DFT results

With HSEsol, we obtain for hexagonal ZrAuIn (space group P63mc, hexagonal) a calculated energy gap of 0.0 eV.

Calculations on trigonal Ga3AlP2Bi2 (space group P3m1, trigonal) with N12-SX yield a calculated energy gap of 0.0 eV.

Calculations on trigonal TiSi2C3 (space group P3m1, trigonal) (under 5 GPa) with M06-2X yield a calculated energy gap of 3.8 eV.

Calculations on AgBSe2 (space group Cc) (at 2 GPa) with v2-sregTM yield a calculated energy gap of 1.1 eV.

With HISS, we obtain for tetragonal Ti4WPd3 (space group P4/mmm, tetragonal) a calculated energy gap of 0.0 eV.

Calculations on orthorhombic Ca2PdAu (space group Immm, orthorhombic) with HSE06 yield a calculated energy gap of 0.0 eV.

With r2SCAN, we obtain for orthorhombic Ba2TiPbO6 (space group Amm2, orthorhombic) a calculated energy gap of 0.9 eV.

Calculations on monoclinic Na3Ag2AuC6 (space group C2/m, monoclinic) with HSE06 yield a calculated energy gap of 2.1 eV.

Calculations on rhombohedral SnGe9 (space group R3m, rhombohedral) with rVV10 yield a calculated energy gap of 0.0 eV. As measured, Ge0.9Sn0.1 (alloy, Fd-3m) has a smallest direct gap of 0.53 eV (film, 59 nm, 82 K, photovoltage spectroscopy).

Calculations on GeSi2 (space group P-3m1) (at 1 GPa) with HSE06 yield a calculated energy gap of 1.1 eV.

With HSE06, we obtain for cubic potassium tantalate (space group Pm-3m, cubic) (+5.4% shear, axes [001] and [110]) a calculated energy gap of 3.4 eV. In experiments on unstrained KTaO3 (cubic perovskite, Pm-3m), the band gap is 3.57 eV (electroreflectance).

Calculations on orthorhombic Nb3Pd (space group Cmmm, orthorhombic) with HSE12 yield a calculated energy gap of 0.0 eV.